First-principles data

| Formula | Space group | measured | Functional | Remark | V/N [Å^3/atom] |
|---|---|---|---|---|---|
| β-Sn3N4 | P63/m | - | PET-OMAD-S (machine-learned potential) | - | 16.6 |
| O4 Si1 Sn1 | C2 | - | PBE+D3(BJ) | - | 17.3 |
| Cl1 Cs2 I5 Pb1 Sn1 | Pmmm | - | PET-OMat-S (machine-learned potential) | - | 49.2 |
| Al12 Ir1 Ni2 Rh6 Ru3 | Fmm2 | - | r²SCAN | - | 13.0 |
| Nb1 O8 Sc1 Si2 | I$\bar{4}$m2 | - | MACE-MPA-0+D3(BJ) (machine-learned potential) | - | 10.7 |
| B6 Sr1 | Pm$\bar{3}$m | - | PBEsol | - | 10.4 |
| zincblende BN | - | volume = 5.91 Å³/atom (diffraction) | MACE-MPA-0 (machine-learned potential) | - | 6.0 |
| CuAuSn | I4/mmm | - | MACE-MPA-0 (machine-learned potential) | - | 18.9 |
| K1 Ni2 Se2 | I4/mmm | volume = 20.49 Å³/atom (diffraction) | PBEsol | - | 19.2 |
| A15 Nb3Al | Pm-3n | - | r²SCAN | - | 17.4 |
| 3R-MoSe2 | R3m | - | r2SCAN+rVV10 | - | 20.7 |
| CoCuSi2 | Pmn21 | - | PBEsol | - | 12.1 |
| Sr6SnGeO2 | P4/mmm | - | PBEsol | - | 25.7 |
| zinc-blende ZnSe | F-43m | volume = 22.76 Å³/atom (diffraction) | PET-OMAD-S (machine-learned potential) | - | 22.4 |
| O5 Ta2 | Pmmn | O5 Ta2 (Pmmm): volume = 12.73 Å³/atom (diffraction) | MACE-MPA-0 (machine-learned potential) | doubtful | 14.2 |
| Hg4 S1 Te3 | P$\bar{4}$3m | - | Stillinger-Weber (force field) | - | 31.3 |
| K2PdBr4 | P4/mmm | volume = 33.79 Å³/atom (diffraction) | PBE | - | 36.0 |
| GaAlNP | R3m | - | MACE-MPA-0 (machine-learned potential) | - | 15.9 |
| GeAs2-type SiP$_{2}$ | - | SiP2 (Pa-3): volume = 15.28 Å³/atom (diffraction) | r2SCAN+D3(BJ) | - | 20.3 |
| Al10 As12 Ga1 In1 | Amm2 | - | SevenNet-l3i5 (machine-learned potential) | - | 24.1 |
| LiCuBr2 | Pmn21 | - | PET-OMAD-S (machine-learned potential) | - | 23.0 |
| Au1 In1 Sn2 | P4/mmm | - | PET-OMat-S (machine-learned potential) | - | 25.1 |
| B1 InP | - | InP (F-43m): volume = 25.41 Å³/atom (diffraction) | PBEsol | - | 20.3 |
| Al3 Ga1 N3 P1 | P3m1 | - | MACE-MPA-0 (machine-learned potential) | - | 12.8 |